Compound  Symmetry  System  Theory  Calculated energy gap [eV]  experiment
LiBiO3  R-3c  at 4 GPa  PBEsol  0.83  LiBiO3 (Pccn) at ambient pressure: optical gap 1.8 eV (diffuse reflectance)
spinel Al2CdO4  -  -  r2SCAN+D3(BJ)  3.45  -
AlGaO3  R-3  biaxial ε∥ = -2.4%, (10-10) plane  PBEsol  3.80  AlGaO3 (alloy, R-3c): band gap 6.45 eV (film, XPS energy-loss onset)
beta-SiC  -  +2% (111) biaxial strain, out-of-plane dimension fixed  GFN1-xTB (tight binding)  1.88  unstrained SiC (3C, F-43m): band gap 2.4 eV (indirect, low temperature)
SnTiSr2O6  Fm-3m  -  HSE06  4.82  -
LiK5Se3  P-62m  -  revPBE+D3(BJ)  1.56  -
Ge2Bi3SbTe8  -  free-standing 2D crystal, both in-plane lattice constants changed by -1.5%  HSE06@PBE  1.36  -
In3P2As  Pmm2  -  PBE0  1.65  -
wurtzite ZnSe  P6_3mc  -  HSE06  2.49  band gap 2.83 eV (wurtzite)
Ga2ScYO6  P-3m1  -  r2SCAN  3.29  -
ordered Ge1.5Si1.5C  P3m1  -  PBEsol  0.00  -
In2GaAlO6  P-6m2  +4.5% shear strain between [0001] and [11-20]  PBE  1.56  -
CaSrZr2O6  P4/mmm  at 20 GPa  PBEsol  3.45  -
Co2Fe3  Fmmm  +2% (100) biaxial strain, out-of-plane dimension fixed  PBEsol  0.00  -
BiZnK4As  R3m  biaxial ε∥ = -0.5%, (10-10) plane  r2SCAN  0.91  -
rock-salt MgS  Fm-3m  -  PBEsol  2.67  -
ordered Mg0.375Zn0.625O  Pm  -  PBE0@PBE  4.01  -
AgO4I  I-42m  -  HSE06+D3(BJ)  1.66  AgO4I (I41/a): optical gap 1.69 eV (powder, direct, UV-vis diffuse reflectance)
MoZr3N4  Cmmm  ε_[010] = +0.75%, uniaxial  LDA  0.00  -
Nb3TaAsP3  Pmm2  uniaxially strained by +1.5% along [100], zero transverse strain  AM05  0.00  -
MnWCoNi  Fmmm  +1.5% biaxial strain in the (001) plane  r2SCAN  0.00  -
BaSrHf2O6  P4/mmm  +1% biaxial strain in the (001) plane  PBE  3.55  -
InB5N6  Cm  -  rev-vdW-DF2  0.59  -
MoW2  P-3m1  biaxial ε∥ = -0.75%, (0001) plane  WC  0.00  -
AlBAs2  -  free-standing 2D crystal  PBE  1.31  -
GaAlTe3  Cm  -  HSE06@PBE  0.65  -
CoMnZr2Se2  R3m  biaxial ε∥ = -2%, (0001) plane  LDA  0.00  -
ordered Cd0.5Hg0.5Te  R-3m  -  SCAN  0.00  -
GaAl4Sb5  R3m  +1.5% biaxial strain in the (0001) plane, other dimensions held  PBE  0.30  Al0.8Ga0.2Sb (alloy, F-43m): band gap 1.49 eV (300 K, cast ingot, p-type 8.6e17 to 2.8e18 cm-3, optical)
BiAlO3  R32  -  PBE+rVV10L  1.27  -
Nb2S3Se  P3m1  P3m1 order with 20% unlike pairs  GFN1-xTB (tight binding)  0.00  -
AlIn2P2Sb  Imm2  -3% (001) biaxial strain, out-of-plane dimension fixed  PBE0  1.96  -